{"formula": "vacancy-ordered double perovskite dicesium tin hexaiodide", "xc": "PET-MAD-S 1.6 (machine-learned potential)", "mean atomic volume [A^3/atom]": 44.9, "measured": "volume = 43.67 Å³/atom (293 K, diffraction)"}
{"formula": "ThRu3B2", "sg": "P6/mmm", "xc": "DFT-r2SCAN", "mean atomic volume [A^3/atom]": 13.5, "measured": "volume = 13.54 Å³/atom (diffraction)"}
{"formula": "L10 PdPt", "xc": "DFT-r2SCAN", "mean atomic volume [A^3/atom]": 15.1}
{"formula": "Mg2MnO8Pt2Ti", "sg": "C2/m, monoclinic", "xc": "DFT-PBEsol", "mean atomic volume [A^3/atom]": 12.0}
{"formula": "rhombohedral lanthanum aluminium oxide", "sg": "R-3c, rhombohedral", "xc": "LAK", "mean atomic volume [A^3/atom]": 11.1, "measured": "volume = 10.85 Å³/atom (diffraction)"}
{"formula": "rock-salt lead monoselenide", "xc": "DFT-PBEsol", "mean atomic volume [A^3/atom]": 28.4, "measured": "volume = 28.71 Å³/atom (diffraction)"}
{"formula": "wurtzite indium mononitride", "sg": "P63mc, hexagonal", "xc": "DFT-PBE", "mean atomic volume [A^3/atom]": 16.0, "measured": "volume = 15.39 Å³/atom (diffraction)"}
{"formula": "ClNZn2", "sg": "P3m1, trigonal", "xc": "PBE+D3(BJ)", "mean atomic volume [A^3/atom]": 16.5}
{"formula": "ordered In0.8Ga0.2Sb", "sg": "Cm, monoclinic", "xc": "DFT-PBE", "mean atomic volume [A^3/atom]": 34.8}
{"formula": "Ag2AuLi", "sg": "Fmmm, orthorhombic", "xc": "DFT (LDA)", "mean atomic volume [A^3/atom]": 15.4}
{"formula": "cuprite-type disilver oxide", "xc": "DFT-PBE", "mean atomic volume [A^3/atom]": 18.6, "measured": "volume = 17.50 Å³/atom (diffraction)"}
{"formula": "MoSeTe", "sg": "P63mc, hexagonal", "xc": "PBE+D3(BJ)", "mean atomic volume [A^3/atom]": 21.7}
{"formula": "Ti3NbCN3", "sg": "R3m", "xc": "DFT-PBEsol", "mean atomic volume [A^3/atom]": 9.8}
{"formula": "Co2NiTa", "sg": "R-3m, rhombohedral", "xc": "DFT-r2SCAN", "mean atomic volume [A^3/atom]": 11.9}
{"formula": "ordered In0.5Al0.5Sb", "sg": "R3m, rhombohedral", "xc": "PET-MAD-S 1.6 (machine-learned potential)", "mean atomic volume [A^3/atom]": 32.1}
{"formula": "cubic columbium carbide", "xc": "r2SCAN+SOC", "mean atomic volume [A^3/atom]": 11.3, "measured": "volume = 11.16 Å³/atom (diffraction)"}
{"formula": "Nb2O5", "sg": "Pmmn", "xc": "DFT-r2SCAN", "mean atomic volume [A^3/atom]": 14.0, "measured": "Nb2O5 (C2/c): volume = 11.91 Å³/atom (diffraction)"}
{"formula": "diiron silicide", "sg": "P-3m1, trigonal", "xc": "DFT-PBE", "mean atomic volume [A^3/atom]": 10.9}
{"formula": "CoCu2", "sg": "P-3m1, trigonal", "xc": "DFT-PBE", "mean atomic volume [A^3/atom]": 11.6}
{"formula": "ordered EuS0.5Te0.5", "sg": "P4/mmm, tetragonal", "xc": "PET-OMat-S (machine-learned potential)", "mean atomic volume [A^3/atom]": 30.7}
{"formula": "Hf2S2TeSe", "sg": "P-1", "xc": "r2SCAN+D3(BJ)", "mean atomic volume [A^3/atom]": 25.5}
{"formula": "Ta2NbC3", "sg": "R32", "xc": "DFT-PBEsol", "mean atomic volume [A^3/atom]": 11.3}
{"formula": "ordered In0.5Al0.5P0.75As0.25", "sg": "Amm2, orthorhombic", "xc": "DFT-PBE", "mean atomic volume [A^3/atom]": 24.1}
{"formula": "Ga4SbAs3", "sg": "P-43m", "xc": "MACE-MPA-0 (machine-learned potential)", "mean atomic volume [A^3/atom]": 25.1}